triclinic Hf5ZrRuS (P1, No. 1) by PET-OMat-S (machine-learned potential) -> volume 20.5 Å³/atom
monoclinic InGa2P3 (C2/m, No. 12) by DFT (PBEsol) -> volume 21.8 Å³/atom
orthorhombic HfRuSi (Pnma, No. 62) by r2SCAN+SOC -> volume 15.7 Å³/atom
rhombohedral Y3AlS (R-3m, No. 166) by SevenNet-0 (machine-learned potential) -> volume 28.0 Å³/atom
orthorhombic IrRh2NiAl4 (Amm2, No. 38) by r2SCAN meta-GGA -> volume 13.0 Å³/atom
monoclinic Mg2HgZnSe2S2 (C2, No. 5) by HSEsol -> volume 23.7 Å³/atom
hexagonal TaAg2 (P6/mmm, No. 191) by r2SCAN+D3(BJ)+SOC -> volume 16.7 Å³/atom
Pb4SnSe3S2 (Cm) by SOGGA -> volume 26.5 Å³/atom
tetragonal ZrAu4 (I4/mmm, No. 139) by PET-OMAD-S (machine-learned potential) -> volume 17.8 Å³/atom
triclinic MgZn3Ga2P2N8 (P1, No. 1) by HSE06 hybrid DFT -> volume 10.7 Å³/atom
tetragonal TbIr2Si2 (I4/mmm, No. 139) by DFT (PBEsol) -> volume 16.1 Å³/atom; vs measured: volume = 16.22 Å³/atom (diffraction)
tetragonal BaRuAs (P4/nmm, No. 129) by HSE06 hybrid DFT -> volume 28.9 Å³/atom
orthorhombic Ti3Se (Cmcm, No. 63) by r2SCAN+D3(BJ)-ATM -> volume 16.1 Å³/atom
BiInSb2Se6 (Cm) by r2SCAN+D3(BJ) -> volume 27.3 Å³/atom
tetragonal Nb5Mo (P4/mmm, No. 123) by r2SCAN meta-GGA -> volume 17.5 Å³/atom
Y2SnS (I41/amd) by DFT (PBEsol) -> volume 24.8 Å³/atom
Pd7In3 (C2/m) by r2SCAN meta-GGA -> volume 16.3 Å³/atom
orthorhombic Ta5Si (Cmmm, No. 65) by DFT (PBEsol) -> volume 16.9 Å³/atom
rhombohedral Sc4HfAl2 (R-3m, No. 166) by DFT (PBEsol) -> volume 20.8 Å³/atom
trigonal NiSnSb2 (P3m1, No. 156) by DFT (PBEsol) -> volume 27.4 Å³/atom
trigonal VMoP2 (P-3m1, No. 164) by MS1 -> volume 13.7 Å³/atom
Ge2Sn2STe3 (P4mm) by DFT (PBEsol) -> volume 27.0 Å³/atom
trigonal Rb2NaIrBr6 (P-3m1, No. 164) by r2SCAN meta-GGA -> volume 33.5 Å³/atom
ScZrCoSi2 (C2/m) by DFT (PBEsol) -> volume 15.5 Å³/atom